Calculated properties

According to HISS, TiS2 (#136) has a volume per atom of 19.3 A^3/atom. As measured, TiS2 (C2/m) has a volume of 39.12 Å³/atom (diffraction).

According to HSE06, ZrGeO4 (#65) (+1.6% biaxial (010) strain at constant perpendicular cell length) has a theoretical minimum direct energy gap of 2.904 eV, a strain energy of 11.58 meV atom⁻¹ and an average in-plane stress (tensile positive) of 10.39 GPa.

At the HSE06 level, BeZn3Te4 (#115) (under biaxial strain of -2.4% in the (100) plane) shows a theoretical minimum direct energy gap of 2.388 eV.

At the HSE06 level, VPbO2 (#166) (+2% uniaxial strain parallel to [11-20]) shows a net magnetization of 0.49 μ_B/atom.

According to PBEsol, SrCa2O3 (#164) has a C13 of 62.00 GPa, a C33 of 200.1 GPa, a C44 of 74.93 GPa, a Hill-averaged Poisson ratio of 0.229, a longitudinal sound velocity vl (polycrystalline) of 7.032 km/s and an aggregate shear-wave velocity VS of 4.171 km/s.

According to r2SCAN, Ni5Sn (Cmmm) has a lowest zone-center optical phonon frequency (negative if imaginary) of 139.1 1/cm.

At the r2SCAN level, BaHfBi2 (#166) (under biaxial strain of -1% in the (0001) plane) (remark: without LO-TO splitting) shows a highest Γ-point phonon frequency of 127 1/cm.

At the HSE06 level, BaLaAuO4 (#107) (remark: doubtful) shows a theoretical E_gap of 0.79 eV.